Task: estimate the v2-sregTM result for tellurium-site antimony (site 2 of 4) in Mo3Te8V [#25] (1 out of 16).
Answer: density of states within about 0.4 eV of the Fermi level 0.519 states/eV per atom, spin polarisation near the Fermi level -9.31 %, net spin moment of the cell 1.323 μB and largest spin moment on one atom 0.836 μB

Task: estimate the HSE result for tungsten-site rhenium in C2UW [#62] (12.5% Re substitution).
Answer: density of states within about 0.4 eV of the Fermi level 0.517 states/eV per atom

Task: estimate the HSE result for neutral nickel on the bismuth site in Bi2NiO8Pt [#10] (24 atoms/cell).
Answer: density of states within about 0.4 eV of the Fermi level 0.058 states/eV per atom, spin polarisation near the Fermi level 49.68 %, net spin moment of the cell 2.998 μB and largest spin moment on one atom 1.639 μB

Task: estimate the r²SCAN result for antiperovskite OPbYb3 (remark: doubtful: the average over energy may be far from the value at the Fermi level itself, and can even change the other way).
Answer: density of states within about 0.4 eV of the Fermi level 7.147 states/eV per atom

Task: estimate the HSE06+D3(BJ) result for MoNb2ReS8 [#44].
Answer: density of states within about 0.4 eV of the Fermi level 0.350 states/eV per atom

Task: estimate the r²SCAN result for BCaNi3Pd [#191].
Answer: density of states within about 0.4 eV of the Fermi level 0.549 states/eV per atom

Task: estimate the r²SCAN result for CoGa2Ru [#225].
Answer: density of states within about 0.4 eV of the Fermi level 0.441 states/eV per atom

Task: estimate the GGA-PBEsol result for Al3Mn2Si2 [#8].
Answer: density of states within about 0.4 eV of the Fermi level 0.558 states/eV per atom, spin polarisation near the Fermi level -8.85 % and largest spin moment on one atom 0.135 μB

Task: estimate the MVS result for BiCuZn [#216].
Answer: density of states within about 0.4 eV of the Fermi level 0.284 states/eV per atom

Task: estimate the r²SCAN result for a neutral hydrogen interstitial in Ga3PdSr2 [#187] (24 atoms/cell).
Answer: density of states within about 0.4 eV of the Fermi level 0.489 states/eV per atom

Q: What does HLE17 give for the neutral germanium vacancy in Ge2NbRu3 [#123] (24 atoms/cell)?
A: The density of states within about 0.4 eV of the Fermi level is 0.662 states/eV per atom.

Q: What does SOGGA give for palladium-site nickel in HfPdZr2 [#123] (1 out of 8)?
A: The density of states within about 0.4 eV of the Fermi level is 0.964 states/eV per atom.

Q: What does GGA-PBEsol give for γ′-Ni3Al [Pm-3m]?
A: The density of states within about 0.4 eV of the Fermi level is 0.965 states/eV per atom, the spin polarisation near the Fermi level is -23.80 % and the largest spin moment on one atom is 0.240 μB.
In experiments on it, the ordered moment is 0.075 μB (cubic Cu3Au type (L1_2), for Ni, magnetisation).

Q: What does r2SCAN+SOC give for bismuth-site tin (site 1 of 2) in AsAuBi2 [#160] (25% Sn substitution)?
A: The density of states within about 0.4 eV of the Fermi level is 0.425 states/eV per atom.

Task: estimate the r²SCAN result for nitrogen-site carbon (site 2 of 7) in HfN7Ti2Zr4 [#160] (4.76% C substitution).
Answer: density of states within about 0.4 eV of the Fermi level 0.347 states/eV per atom

Q: What does vdW-DF3-opt2 give for Al3Co3Ti2 [#99]?
A: The density of states within about 0.4 eV of the Fermi level is 0.635 states/eV per atom.